Simulation summary

We ran SevenNet-0 (machine-learned potential) on Zn5Mg2O7 (Cm) (biaxial ε_∥ = -1.2%, (001) plane) and found that its V/N is 12.2 Å³/atom. When Sr2MoWO8 (I-4) is calculated with mBJ (remark: doubtful), the m_h* (harmonic average over directions) is 3.284 m₀. We ran PBE+D3(BJ) on In3GaSe4 (P3m1) and found that its m_h* (harmonic average over directions) is 0.121 m₀. We ran HSEsol on GeSi3C4 (P3m1) (keeping the PbSi3C4 lattice) and found that its calculated minimum direct band gap is 4.161 eV. We ran MACE-MPA-0 (machine-learned potential) on NiCoSi2 (P2_1) (under uniaxial strain of +1% in the [001] direction) and found that its E(ε) − E(0) is 0.769 meV atom⁻¹ and its uniaxial stress (tension positive) is 2.222 GPa. We ran BLYP on TiNiAl2 (I4/mmm) (+1.5% uniaxial strain along [001]) and found that its magnetic moment is 0.29 μB/atom. We ran LDA on cubic K2SnCl6 (Fm-3m) and found that its calculated band-gap energy is 2.06 eV. We ran GGA-PBE on TiSrO3 (R3m) (remark: without LO-TO splitting) and found that its highest-frequency Γ mode without LO–TO splitting is 548 cm^-1. As measured, TiSrO3 (cubic perovskite, Pm-3m) has a highest zone-centre phonon of 546 cm⁻¹ (earlier experimental reports). We ran GGA-PBE on rock-salt ZrC (Fm-3m) and found that its density of states within about 0.2 eV of the Fermi energy is 0.152 states/eV per atom, its ⟨v_F⟩ is 5.623 10⁵ m/s, its isotropic shear modulus μ (Hill approximation) is 165.2 GPa, its E_VRH is 399.8 GPa, its C11 is 470.6 GPa and its C12 is 109.5 GPa. In the lab, ZrC (Fm-3m) shows a shear modulus of 173 GPa (298 K), a Young's modulus of 395 GPa (298 K), a C11 of 470 GPa (roughly, at room temperature, from phonon dispersion curves) and a C12 of 98.7 GPa (single crystal, 298 K, carbon-deficient, ZrC0.89 to ZrC0.94). We ran PET-OMat-S (machine-learned potential) on VBiO4 (Cmmm) and found that its lowest zone-center optical phonon frequency (negative if imaginary) is -339.0 cm^-1. We ran GGA-PBE on Ga2YLaO6 (P4/mmm) (at p = 3 GPa) and found that its V/N is 11.5 Å³/atom. We ran PET-MAD-S 1.6 (machine-learned potential) on ZrHf5N6 (P2/m) (remark: without LO-TO splitting) and found that its highest-frequency Γ mode without LO–TO splitting is 516 cm^-1. We ran MACE-MPA-0 (machine-learned potential) on 3C-SiC (under uniaxial strain of +1.2% in the [110] direction) and found that its E(ε) − E(0) is 1.863 meV atom⁻¹ and its uniaxial stress (tension positive) is 4.700 GPa. We ran GFN1-xTB (tight binding) on WTiSSe3 (P3m1) and found that its C33 is 84.85 GPa and its C44 is 1.06 GPa. When Al4P3As (P-4m2) is calculated with GGA-PBE, the unit cell dimension a is 3.934 Å, the lattice parameter c is 11.11 Å, the theoretical density is 2.663 g/cm^3, the average nearest-neighbour interatomic distance is 2.400 Å, the distance from arsenic to the closest atom in its first coordination shell is 2.454 Å and the maximum first-shell bond length around arsenic is 2.454 Å. When CuI (P3m1) (biaxial ε_∥ = -1%, (0001) plane) is calculated with r2SCAN+D3(BJ), the unit cell dimension a is 4.056 Å, the lattice parameter c is 21.61 Å, the theoretical density is 6.162 g/cm^3, the average nearest-neighbour interatomic distance is 2.582 Å, the distance from iodine to the closest atom in its first coordination shell is 2.581 Å and the maximum first-shell bond length around iodine is 2.657 Å. When unstrained CuI (F-43m) is measured, the density is 5.62 g/cm³ (288 to 298 K). When a sheet of WS2 (-1% biaxial strain in its plane) is calculated with PET-MAD-S 1.6+D3(BJ) (machine-learned potential), the E(ε) − E(0) is 3.665 meV atom⁻¹ and the average in-plane stress (tensile positive) is -2.023 N/m. When spinel Sc2ZnO4 is calculated with rigid-ion Morse (force field), the bulk modulus B_0 is 168 GPa. We ran LDA on Al2Ti (Immm) and found that its density of states within about 0.2 eV of the Fermi energy is 0.993 states/eV per atom and its ⟨v_F⟩ is 3.147 10⁵ m/s. When Ga3AlSb4 (P3m1) is calculated with r2SCAN0, the calculated minimum direct band gap is 1.498 eV. When ZnCd2Te3 (I-4m2) (biaxial ε_∥ = -2%, (001) plane) is calculated with PW91, the calculated minimum direct band gap is 0.655 eV. We ran GGA-PBE on BN (F-43m) (-0.8% biaxial strain in the (001) plane) (remark: without LO-TO splitting) and found that its highest-frequency Γ mode without LO–TO splitting is 1045 cm^-1. When unstrained BN (zinc blende (cubic), F-43m) is measured, the highest zone-centre phonon is 1056 cm⁻¹ (Raman scattering). When full-Heusler AlFe2V is calculated with SevenNet-l3i5 (machine-learned potential) (remark: without LO-TO splitting), the highest-frequency Γ mode without LO–TO splitting is 357 cm^-1. We ran GGA-PBEsol on Ge5C3 (R3m) (at 2 GPa) and found that its density of states within about 0.2 eV of the Fermi energy is 0.302 states/eV per atom. When Al3Fe3Te4O4 (R3m) is calculated with GGA-PBEsol, the density of states within about 0.4 eV of the Fermi energy is 0.514 states/eV per atom, the DOS spin polarization near E_F is -38.45 % and the max. atomic spin moment m_s is 3.084 Bohr magnetons. When GeSi3O8 (P-4) (under uniaxial strain of +2% in the [100] direction) is calculated with GLLB-SC, the calculated minimum direct band gap is 8.851 eV. When Pb3C2Ge (I-4m2) is calculated with PET-MAD-S 1.6 (machine-learned potential), the bulk modulus B_0 is 66 GPa. When SiGe5Sb8 (Pm) is calculated with PET-OMat-S (machine-learned potential) (remark: without LO-TO splitting), the highest-frequency Γ mode without LO–TO splitting is 339 cm^-1. We ran SevenNet-0 (machine-learned potential) on AgNi (P4/mmm) and found that its lowest zone-center optical phonon frequency (negative if imaginary) is 132.7 cm^-1. We ran PBE0 on Al3PAs2 (P3m1) and found that its calculated minimum direct band gap is 3.665 eV. When AlW2N (P6_3/mmc) (keeping the Ti2AlN lattice) is calculated with r²SCAN, the calculated band-gap energy is 0.00 eV. When AlSc3N4 (I4/mmm) is calculated with LDA, the calculated minimum direct band gap is 0.169 eV.